| formula | space group | system | theory | remark | result | expt. |
|---|---|---|---|---|---|---|
| tetragonal Ag2ZnSnTe4 | I-4, no. 82 | neutral vacant zinc site (Va_Zn), at the Zn-rich extreme | DFT (r2SCAN) | - | ΔE_f 1.76 eV | - |
| ZrPdAl | Amm2 | - | DFT (r2SCAN) | - | maximum local magnetic moment 0.52 Bohr magnetons; saturation magnetization 0.16 T; absolute value of the spin polarization at E_F 7 %; energy gain of the FM state over the most stable alternative spin configuration 5 meV per magnetic atom | - |
| zeta-Fe2N-type ditungsten carbide | - | single copper impurity atom | DFT (r2SCAN) | - | E_sol(Cu) 1.35 eV; heat of solution of copper at its solubility limit 1.35 eV; lattice volume change per dissolved copper atom -1.4 Å^3; excess of the dissolution enthalpy at saturation over its element-referenced value 0.00 eV | - |
| GaHf3N2 | P63/mmc | - | DFT (PBEsol) | - | volume per atom 13.8 A^3/atom | - |
| orthorhombic ZrRhSi2 | Pnma, no. 62 | - | DFT (r2SCAN) | - | ρ 6.81 g/cc; energy relative to competing phases 59 meV atom⁻¹; atomization energy per atom 5.97 eV atom⁻¹; electronic density of states at the Fermi level N(E_F) 0.43 per eV per atom | - |
| monoclinic CaCu2SiSe2S2 | C2, no. 5 | - | DFT (r2SCAN) | - | volume per atom 21.2 A^3/atom | - |
| monoclinic ordered Ba1.875Sr0.125SnO4(20-1) | Cm, no. 8 | - | DFT (r2SCAN) | - | specific surface energy 0.56 J m⁻² | - |
| TbOBr | P4/nmm | - | hybrid DFT (HSE06) | 4f levels left out | theoretical smallest direct gap 5.74 eV; theoretical band gap with SOC 5.61 eV | - |
| hexagonal V5Ge3C | P6_3/mcm, no. 193 | - | DFT (r2SCAN) | - | ρ 7.04 g/cc; energy relative to competing phases 21 meV atom⁻¹; atomization energy per atom 5.20 eV atom⁻¹; electronic density of states at the Fermi level N(E_F) 0.60 per eV per atom | - |
| cubic Au7Hg | Fm-3m, no. 225 | - | DFT (PBEsol) | - | heat of formation 0.01 eV atom⁻¹ | - |
| InGa7O12 | P-1 | - | DD-r²SCANH with spin-orbit coupling | - | theoretical band gap 5.21 eV | - |
| MAX-phase Zr2GaC | - | - | DFT (r2SCAN) | - | volume per atom 17.0 A^3/atom | - |
| monoclinic Sr2ErBiO6 | P2_1/c, no. 14 | - | hybrid DFT (HSE06) | 4f levels left out | theoretical smallest direct gap 4.20 eV; theoretical band gap with SOC 3.98 eV | - |
| BaMg2(PO4)2 | P-3 | - | r²SCAN0 | - | theoretical smallest direct gap 7.73 eV; ρ 3.18 g/cc; energy relative to competing phases 25 meV atom⁻¹ | - |
| monoclinic Sn5Se7 | C2/m, no. 12 | - | DFT (PBEsol) | - | volume per atom 26.0 A^3/atom | - |
| Na8SnSb4 | Fd-3m | - | r²SCAN+rVV10 | - | volume per atom 30.6 A^3/atom | volume = 31.27 Å³/atom (diffraction) |
| Hf4RhCu | Cmmm | (001) surface | r²SCAN+rVV10 | - | specific surface energy 2.24 J m⁻² | - |
| La4MgMo2O12 | C2/m | - | r²SCAN+U | - | modulus of rigidity (G) 46 GPa; Young's modulus E 124 GPa | - |
| tetragonal ZrNbGe | I4/mmm, no. 139 | - | DFT (r2SCAN) | - | incompressibility 152 GPa | - |
| orthorhombic Mn2ScO5 | Cmcm, no. 63 | - | DFT (r2SCAN) | - | modulus of rigidity (G) 72 GPa; Young's modulus E 190 GPa | - |
| tetragonal Co14Al | P4_2/mnm, no. 136 | nitrogen in an interstitial position (N_i) | DFT (r2SCAN) | - | binding energy E_b of one inserted N atom -0.99 eV; V(host + one N atom) − V(host) 7.1 Å^3; ΔM_tot of the cell on adding one N atom -0.92 Bohr magnetons | - |
| triclinic gadolinium pyrogermanate (Gd2Ge2O7) | P1, no. 1 | - | hybrid DFT (HSE06) | - | theoretical smallest direct gap 5.21 eV; theoretical band gap with SOC 5.21 eV | - |
| orthorhombic Ba4P2O(131) | Cmce, no. 64 | - | the study of adsorption in HSE06+D4 (starting from r²SCAN+rVV10's structures) | - | HSE06-D4 adsorption energy of CO -1.08 eV | - |
| CsTbZnSe3 | Cmcm | - | r²SCAN+rVV10 | - | volume per atom 29.7 A^3/atom | volume = 29.93 Å³/atom (153 K, diffraction) |
| orthorhombic Sn8Ge7MoF48 | Fmmm, no. 69 | - | r²SCAN0 | - | heat of formation -2.60 eV atom⁻¹ | - |
| orthorhombic PtSi2 | Pnnm, no. 58 | - | hybrid DFT (HSE06) | - | theoretical band gap 0.00 eV | - |
| monoclinic Ti5NbC4 | C2/m, no. 12 | compare: mixture | RPBE against the same mixture relaxed again | - | ΔE_RPBE vs. competing-phase mixture 51 meV atom⁻¹ | - |
| Tl2Ru2O7 pyrochlore | - | - | DFT (r2SCAN) | - | modulus of rigidity (G) 82 GPa; Young's modulus E 212 GPa | - |
| orthorhombic W7Mo5(150) | Cmmm, no. 65 | - | DFT (r2SCAN) | - | specific surface energy 3.60 J m⁻² | - |
| hexagonal CaNi3Al2 | P6/mmm, no. 191 | - | DFT (r2SCAN) | - | heat of formation -0.47 eV atom⁻¹ | - |
| tetragonal ordered Mg0.4Cd0.6Se | I-4m2, no. 119 | - | QSGW with the vertex | - | E_g (QSGW with vertex corrections) 2.91 eV; E_g^dir (QSGW + vertex) 2.91 eV | - |
| monoclinic gadolinium oxyorthosilicate (Gd2SiO5) | P2_1/c, no. 14 | - | DFT (r2SCAN) | the magnetic order is undecided | magnetic moment per atom 0.00 μB/atom | - |